compound & symmetry & system & method & computed band gap [eV] & expt. \\
\hline
ordered Sn0.625Si0.375 & #1 & - & PBE & 0.00 & - \\
InB5N6 & P-62m & at 6 GPa & HSE06@PBE & 3.00 & - \\
rutile TiO2 & P42/mnm & - & HSEsol & 3.25 & band gap 3.0 eV (rutile) \\
BaSrBi & #44 & (100) in-plane biaxial strain of -3.6% & PBE & 0.00 & - \\
boron selenide (B2Se3) & #167 & - & r²SCAN+rVV10 & 1.22 & - \\
cadmium diphosphide (CdP2) & #98 & sheared by +3% between the [110] and [001] axes & r²SCAN & 0.98 & unstrained CdP2 (phase not stated): band gap 2.02 eV \\
MgZnO2 & P-6m2 & - & PBE+U & 1.23 & Mg0.5Zn0.5O (alloy): band gap 4.5 eV (film) \\
sodium bismuth sulfide (NaBiS2) & #166 & - & PBE & 1.45 & NaBiS2 (alloy, Fm-3m): band gap 1.4 eV (nanostructure, optical absorption) \\